DFT results

| formula | symmetry | system | experiment | theory | bulk modulus B [GPa] |
|---|---|---|---|---|---|
| Cs4RaU3O12 | Cm | no spin | - | r2SCAN+rVV10 | 57 |
| Be₆Ni₂CoFe | #123 | - | - | DFT (r2SCAN) | 166 |
| SrCu2Sb2 | P4/nmm | - | - | r2SCAN+rVV10 | 70 |
| Zr₂EuPbO₆ | #44 | - | - | DFT (r2SCAN) | 161 |
| NaNbV2O8 | P21 | - | - | r2SCAN+rVV10 | 51 |
| Ir₂KSb₂ | #139 | NM calculation | - | DFT (r2SCAN) | 47 |
| CsRhSn4 | I4/mcm | - | - | DFT (r2SCAN) | 32 |
| FeSbS | P21/c | - | - | DFT-PBE | 121 |
| Mo₅Na₂O₄N₅ | #123 | - | - | DFT-PBE | 204 |
| Al₃NiTi₂ | #63 | - | - | DFT (r2SCAN) | 136 |
| RbGeSi2As3 | Cmc21 | - | - | DFT (r2SCAN) | 24 |
| CrSi2 | Fddd | - | CrSi2 (P6222): bulk modulus = 172 GPa (single crystal) | DFT-PBE | 196 |
| Ru₂CsAs₂ | #139 | - | - | DFT (r2SCAN) | 43 |
| MnMgF₆ | #225 | - | - | DFT-PBE | 76 |
| CuNbSi₂ | #129 | - | - | DFT (r2SCAN) | 174 |
| PdNbP₈ | #163 | - | - | DFT (r2SCAN) | 124 |
| cubic PbCsCl₃ | #221 | - | bulk modulus = 20.5 GPa (cubic perovskite, 323 K, adiabatic, from single-crystal constants, pulse ultrasonic elastic constants) | r2SCAN+rVV10 | 27 |
| FeTaAs | #62 | - | - | DFT (r2SCAN) | 182 |
| Ru₂NbTi | #225 | - | - | DFT-PBE | 225 |
| CoFeO₄H₂ | #6 | - | - | r2SCAN+U | 159 |
| CdP₈Te | #3 | - | - | r2SCAN+rVV10 | 29 |
| BeOs₃V₂ | #164 | NM calculation | - | DFT (r2SCAN) | 303 |
| Ir₆HfScB₂ | #123 | - | - | DFT (r2SCAN) | 265 |
| OsSbSe | #14 | - | - | DFT (r2SCAN) | 146 |